DFT results

CsNa2VSe4 (cesium sodium vanadium selenide) (I-42m, No. 121)
functional: HSE06
calculated Eg (direct): 2.030 eV

Ba3Mg2Cu2As4 (P-3m1), +1% uniaxial strain along [11-20]
functional: HSE06
calculated Eg (direct): 1.254 eV
energy relative to the unstrained structure: 0.651 meV atom⁻¹
tension-positive uniaxial stress: 0.864 GPa

YPb2TaO6 (yttrium lead tantalum oxide) (I4/m, No. 87), at 6 gigapascals
functional: HSE06
calculated Eg (direct): 3.228 eV

Sn4S3Te (Amm2, No. 38), lattice parameters set to Pb4S3Te values
functional: r²SCAN
remark: doubtful: the gap is so narrow that the bands may be crossed or inverted
calculated Eg (direct): 0.090 eV

Li2Ba2BiSb (lithium barium bismuth antimonide) (Imma, No. 74)
functional: evGW@r2SCAN
calculated Eg (direct): 0.842 eV

magnesium scandium sulfide (R-3m, No. 166), strained +3.6% in shear between [11-20] and [1-100]
functional: rev-vdW-DF2
calculated Eg (direct): 2.208 eV
experimental value: unstrained MgSc2S4 (Fd-3m): band gap = 3.0 eV (powder, 300 K, optical)

divanadium pentoxide (P-1, No. 2)
functional: HSE06+D3
calculated Eg (direct): 3.925 eV
mh* (harmonic average over directions): 2.363 m0
experimental value: V2O5 (Pmmn): smallest direct gap = 2.3 eV (powder, diffuse reflectance)

GeH2I2 (C2/m)
functional: MS0
calculated Eg (direct): 2.738 eV

SnGe2SiS8 (P-4), on the lattice of SnGe2SiSe8
functional: PBEsol
calculated Eg (direct): 2.291 eV

C4H5I3O3 (P-1), at 6 GPa
functional: r2SCAN+D3(BJ)-ATM+SOC
calculated Eg (direct): 1.663 eV

In4Al3P5As2 (R3m)
functional: SCAN+rVV10
calculated Eg (direct): 1.275 eV

GeBiSbTe4 (Cm, No. 8), (100) plane strained biaxially by -1.2%
functional: HSE06
calculated Eg (direct): 0.508 eV
experimental value: unstrained GeBiSbTe4 (trigonal, R-3m): band gap = 0.2 eV

C7H7NO2Se4 (P21/c)
functional: PBEsol+D3(BJ)
calculated Eg (direct): 1.314 eV

pyrite-type GeN2 (Pa-3, No. 205), -3% [111] uniaxial strain
functional: HSE06
calculated Eg (direct): 4.823 eV
median energy of optical transitions: 10.61 eV
energy relative to the unstrained structure: 16.07 meV atom⁻¹
tension-positive uniaxial stress: -20.12 GPa

C4H9N5 (C2/c), -1% biaxial strain in the (001) plane
functional: HSE06+D3
calculated Eg (direct): 6.978 eV
energy relative to the unstrained structure: 0.318 meV atom⁻¹
average in-plane stress (tensile positive): -0.371 GPa

Hf2S3Se (R3m, No. 160)
functional: rVV10
remark: doubtful: the gap is so narrow that the bands may be crossed or inverted
calculated Eg (direct): 0.900 eV